DFT results

We ran r2SCAN+D3(BJ) on C6H4Br2O2Se [Pc] (pressure: 0.5 GPa) (remark: without LO-TO splitting) and found that its highest zone-center phonon is 3148 cm-1.
When B1 ZnO is calculated with PBEsol, the volume is 10 Å³/atom. In the lab, ZnO (P63mc) shows a volume of 11.90 Å³/atom (293 K, diffraction).
We ran OFR2 on NbZrC2 [P-6m2] (pressure: 5 GPa) and found that its density of states within about 0.2 eV of the Fermi level is 0.504 states/eV per atom and its mean Fermi velocity is 4.442 10⁵ m/s.
When 1T'-TaTe2 ((100) in-plane biaxial strain of +1.5%) is calculated with r2SCAN+D3(BJ), the volume is 27 Å³/atom. Measurements on unstrained TaTe2 (C2/m) find a volume of 26.32 Å³/atom (diffraction).
We ran r2SCAN on NiCo3 [P63/mmc] (uniaxially strained by -2.4% along [1-100], zero transverse strain) and found that its magnetic moment is 1.5 μB/atom.
When Ga3Ru5 [Cmmm] is calculated with MACE-MPA-0 (machine-learned potential) (remark: without LO-TO splitting), the highest zone-center phonon is 214 cm-1.
When GaAl3P4S12Se4 [P1] is calculated with mBEEF, the calculated smallest direct gap is 2.830 eV.
When Zr2Mo2C3 [R-3m] is calculated with HSE06 (remark: doubtful: it includes the strain energy of another functional's geometry), the formation energy is -0.3 eV/atom.
We ran r2SCAN on Ta3Ru4Cu [Pmmm] (+2% uniaxial strain along [001], other dimensions held) and found that its density of states within about 0.2 eV of the Fermi level is 0.282 states/eV per atom, its energy relative to the unstrained cell is 6.726 meV/atom and its uniaxial stress, positive in tension is 7.236 GPa.
We ran rVV10 on CrSBr [C2/m] and found that its volume is 22 Å³/atom.
When C4H16Cl4FeN2 [P21/c] is calculated with LDA+U, the largest spin moment on one atom is 3.615 μB.
We ran r2SCAN on Sn4C5 [C2/m] (remark: doubtful: it includes the strain energy of another functional's geometry) and found that its formation energy is 1.6 eV/atom.
We ran r2SCAN on Ga3Y [Pm-3m] ((001) in-plane biaxial strain of -1%) and found that its density of states within about 0.2 eV of the Fermi level is 0.384 states/eV per atom, its mean Fermi velocity is 7.932 10⁵ m/s, its energy relative to the unstrained cell is 2.440 meV/atom and its mean in-plane stress, positive in tension is -1.879 GPa.
When SrAu2GeS2Se2 [C2] is calculated with HSE06, the lattice constant a is 10.61 Å, the lattice constant b is 7.676 Å, the lattice constant c is 6.488 Å, the density is 6.027 g/cm³ and the mean distance to the nearest neighbour is 2.405 Å.
We ran HSE06 on Ca2CdPBi [Cmc21] and found that its calculated smallest direct gap is 0.856 eV.
When ZnAt2 [I-42d] is calculated with PBEsol, the calculated smallest direct gap is 1.671 eV.